MgGe2O3 in P4mm; rev-vdW-DF2; theoretical smallest direct gap 1.557 eV
dhcp Pd in P63/mmc; DFT (PBE); elastic constant C13 125.8 GPa; elastic constant C33 259.7 GPa; elastic constant C44 36.05 GPa
rhombohedral VNbCN in #160; DFT (PBE); volume 10.1 Å³ per atom
tetragonal Co₃Ni₃Cd₂N₂ in #99; DFT-LDA (remark: doubtful: it includes the strain energy of another functional's geometry); formation energy -0.22 eV per atom
Mn2SiO5 in Cmc21; r2SCAN meta-GGA; net magnetic moment 1.00 μB per atom
trigonal Nb₃W₂Mo in #156, +0.8% uniaxial strain along [11-20]; DFT (PBE); volume 16.9 Å³ per atom
monoclinic PdNi₃Si₄ in #6, -1% uniaxial strain along [001]; DFT (PBEsol); lattice constant a 5.214 Å; lattice constant b 3.411 Å; lattice constant c 5.614 Å; density 6.566 g/cm³; mean distance to the nearest neighbour 2.295 Å; shortest distance from Si to its first shell of neighbours 2.233 Å
PbSi7C8 in P3m1, -3% uniaxial strain along [0001]; MACE-MPA-0 (machine-learned potential); volume 11.3 Å³ per atom
monoclinic PtPdTe₄ in #12; optB88-vdW; density of states within about 0.2 eV of the Fermi level 0.451 states/eV per atom
hexagonal SrCdP in #187; DFT (PBE); volume 26.0 Å³ per atom
monoclinic ordered PdSe₁.₅S₀.₅ in #4, +2% biaxial strain in the (001) plane; WC; theoretical band gap 0.00 eV
WSeTe, sheet; DFT (PBE); mean in-plane Young's modulus of the sheet 99.68 N/m
KCl (potassium chloride); PET-OMat-S+D3(BJ) (machine-learned potential); volume 30.7 Å³ per atom [measured: volume 31.15 Å³/atom (diffraction)]
CsCl-type LaHg in Pm-3m, +1.5% biaxial strain in the (001) plane; r2SCAN meta-GGA; theoretical band gap 0.00 eV
tetragonal Sr₃CuFe₂O₆ in #123, -0.8% biaxial strain in the (001) plane; PET-OMat-S (machine-learned potential); energy relative to the unstrained cell 1.486 meV/atom; mean in-plane stress, positive in tension -2.106 GPa
rhombohedral ordered Sn₀.₃₇₅Si₀.₁₂₅Ge₀.₅ in #146, +2% biaxial strain in the (0001) plane; DFT (PBE); volume 25.8 Å³ per atom
A15 Ta₃Sn, -1.2% biaxial strain in the (001) plane; DFT (PBE); volume 18.7 Å³ per atom [measured: unstrained Ta3Sn (Pm-3n): volume 18.36 Å³/atom (diffraction)]
monoclinic IrPt₃Ge₄ in #6, on the lattice of IrPt3Si4; DFT (PBEsol); density of states within about 0.2 eV of the Fermi level 0.241 states/eV per atom
ScSbSeTe₂, sheet; DFT (PBE) (remark: doubtful); electron affinity 4.78 eV
triclinic V₂O₅ (vanadium pentoxide) in #2, +3% biaxial strain in the (100) plane; PBE+D3(BJ); energy relative to the unstrained cell 17.17 meV/atom; mean in-plane stress, positive in tension 7.202 GPa
monoclinic Li₂CoNiO₄ in #12; DFT (PBEsol) (remark: doubtful); largest spin moment on one atom 0.803 μB
CuAu-I-type GaAs₀.₅Sb₀.₅; HSE06 hybrid DFT; theoretical band gap 0.67 eV [measured: GaAs0.5Sb0.5 (alloy, F-43m): band gap 0.81 eV]
LiNbO3-type zinc metastannate; SevenNet-l3i5 (machine-learned potential); volume 11.7 Å³ per atom
monoclinic ordered Ge₀.₅Si₀.₅O₂ in #5; rigid-ion Morse (force field); volume 17.6 Å³ per atom